Simulation summary

When W2N (β, Fm-3m) is measured, the resistivity is 71 μΩ cm (298 K). Calculations on W2N in Pnnm with PBEsol yield a ρ(300 K) of 31 micro-ohm cm.

As measured, Pt3Ag (Pm-3m) has a volume of 14.83 Å³/atom (diffraction). Calculations on L12 Pt3Ag in Pm-3m with r2SCAN+SOC yield a volume per atom of 16 Å3/atom.

With r2SCAN, we obtain for CuPN2 in I-42d (+2.4% [001] uniaxial strain, lateral dimensions fixed) an avg. NN distance r_NN of 1.769 Å, a shortest N nearest-neighbour distance of 1.654 Å and a maximum first-shell bond length around nitrogen of 1.654 Å.

With PBEsol, we obtain for Ba2PtSi in R3m (remark: without LO-TO splitting) a top zone-centre optical mode of 277 cm⁻¹.

With LDA, we obtain for Ti2TaMo3 in Cmm2 (remark: doubtful: it includes the strain energy of another functional's geometry) a formation enthalpy of 0.0 eV per atom.

Calculations on NbWSi in Fmmm (on the lattice of HfWSi) with r2SCAN+SOC yield a DOS near E_F (about ±0.2 eV) of 0.767 states/eV per atom.

With HSE06+D3(BJ), we obtain for Janus SnSSe in P3m1 (+3% [11-20] uniaxial strain, lateral dimensions fixed) a computed direct band gap of 2.013 eV.

With vdW-DF-cx, we obtain for HfMo5 in P4/mmm a volume per atom of 16 Å3/atom.

With PBEsol, we obtain for TiNb2Mo3 in Cmm2 (biaxially strained by +2.4% in the (100) plane) a DOS near E_F (about ±0.2 eV) of 1.058 states/eV per atom, an elastic strain energy of 19.46 meV atom⁻¹ and an avg. in-plane stress (+ = tension) of 7.462 GPa.

Calculations on Sc3As2S in P-3m1 with r2SCAN yield a DOS near E_F (about ±0.2 eV) of 0.299 states/eV per atom, a Drude plasma energy ħω_p averaged over directions of 4.247 eV, a ħω_p,ab of 4.317 eV, an unscreened plasma frequency along c of 4.106 eV, a ⟨ρλ⟩ (orientational average) of 19.00 10⁻¹⁶ Ω m² and a product of resistivity and electron mean free path in the ab plane of 18.37 10⁻¹⁶ Ω m².

With r2SCAN, we obtain for Th3P4-type Ti3N4 in I-43d a lowest q = 0 optical phonon frequency ν_opt (minus sign if imaginary) of 101.9 cm⁻¹.

Calculations on NbFe4Au in F-43m with MACE-MPA-0 (machine-learned potential) yield a lowest q = 0 optical phonon frequency ν_opt (minus sign if imaginary) of 104.4 cm⁻¹.